compound & space group & case & observed & method & remark & result \\
\hline
Ag12CuAu & Cmmm & - & - & DFT (PBEsol) & - & volume 16.3 Å³ per atom \\
In5N2Sb3 & Imm2 & - & - & MS0 & doubtful: it includes the strain energy of another functional's geometry & formation energy 0.14 eV per atom \\
CoRuCrO4 & Imma & - & - & r2SCAN meta-GGA & - & magnetic moment 0.06 μB per atom \\
Mo4Ir & I4/m & - & - & PET-OMat-S (machine-learned potential) & - & lowest optical phonon at the zone centre (negative if imaginary) 93.61 cm⁻¹ \\
Ta5Nb5Mn2 & Pmm2 & Pmm2 order with 41% unlike pairs & - & OFR2 & - & density of states within about 0.4 eV of the Fermi level 1.034 states/eV per atom \\
L12 TaRh3 & - & - & - & PET-OMat-S (machine-learned potential) & - & longitudinal speed of sound in a polycrystal 5.729 km/s; transverse speed of sound in a polycrystal 3.291 km/s; elastic Debye temperature 443.8 K \\
cubic K2SnCl6 & - & -1.5% uniaxial strain along [110] & - & PET-MAD-S 1.6 (machine-learned potential) & - & energy relative to the unstrained cell 0.507 meV/atom; uniaxial stress, positive in tension -0.419 GPa \\
PbSnSeTe & P63mc & - & - & HLE17 & - & electron effective mass 0.40 electron masses \\
AgCd5 & I4/mcm & - & - & DFT (PBEsol) & - & lattice constant a 6.852 Å; lattice constant c 10.86 Å; density 8.730 g/cm³; mean distance to the nearest neighbour 2.823 Å \\
C14H8S2 & P21/c & at 2 GPa & - & HSE06+D3 & - & electron effective mass 1.62 electron masses \\
Y2MnIr4As3 & P-4m2 & - & - & SevenNet-l3i5 (machine-learned potential) & not the ground state; doubtful: it relaxed to a cell whose proportions differ from the given one's by over 8% & volume 17.9 Å³ per atom \\
triclinic CaGe2O5 & - & +3% biaxial strain in the (010) plane & unstrained CaGe2O5 (P-1): volume 11.35 Å³/atom (diffraction) & DFT (PBEsol) & - & volume 11.9 Å³ per atom \\